DFT results

MgGaAlSe4 (I-4), at 2 GPa by DFT-PBEsol → ε(0) 9.1
cubic BaTiO3 (Pm-3m), +5.4% shear strain between [001] and [110] by MS2 (remark: doubtful) → reciprocal of the direction-averaged inverse hole effective mass 1.236 m0
zinc-blende ZnS (F-43m), -1% uniaxial strain along [110] by r2SCAN+D3(BJ) → ΔE vs. the undeformed cell 0.700 meV atom⁻¹, uniaxial tensile stress (negative in compression) -1.018 GPa
Ta2VN3 (P3) by DFT-r2SCAN → density of states within about 0.4 eV of the Fermi energy 0.169 states/eV per atom
orthorhombic perovskite SrSnO3 (Pnma), -1% uniaxial strain along [010] by DFT-PBE → mean atomic volume 13.7 Å³ per atom; vs observed: unstrained SrSnO3 (Pnma): volume 13.13 Å³/atom (diffraction)
GaAl2PAs2 (P3m1), at 1.5 GPa by DFT-PBEsol → calculated band gap Eg 1.18 eV
Ba3Fe2O5Te (P4/mmm) by DFT-PBE → density of states within about 0.4 eV of the Fermi energy 0.418 states/eV per atom, spin polarisation in the vicinity of the Fermi level -36.07 %, maximum spin magnetic moment on a single atom 3.129 μ_B
Tl2SnGeCl6 (P4/mmm) by DFT-PBEsol → mean atomic volume 29.9 Å³ per atom
CuNbO3 (R-3) by SevenNet-0 (machine-learned potential) → Voigt–Reuss–Hill shear modulus 12.44 GPa, VRH-averaged elastic modulus E 34.86 GPa, ΔE relative to R-3c 36.92 meV atom⁻¹, ν (Hill average) 0.401
TiNbRu4PtAl3 (Amm2) by PET-OMat-S (machine-learned potential) → Voigt–Reuss–Hill shear modulus 95.90 GPa, VRH-averaged elastic modulus E 248.5 GPa, ν (Hill average) 0.296, polycrystalline longitudinal sound velocity 5.944 km s⁻¹, shear sound speed (polycrystalline) 3.201 km s⁻¹, θD from the mean sound velocity 435.6 K
cubic ScN by DFT-PBEsol (remark: without LO-TO splitting) → highest optical phonon frequency at Γ 304 cm^-1; vs observed: ScN (Fm-3m): highest zone-centre phonon 340.7 cm⁻¹ (film, spectroscopic ellipsometry)
TiMn4Al8 (I4/mmm), +6.75% shear strain between [110] and [001] by DFT-PBE → density of states within about 0.4 eV of the Fermi energy 0.737 states/eV per atom, ΔE vs. the undeformed cell 15.12 meV atom⁻¹, shear stress τ 5.166 GPa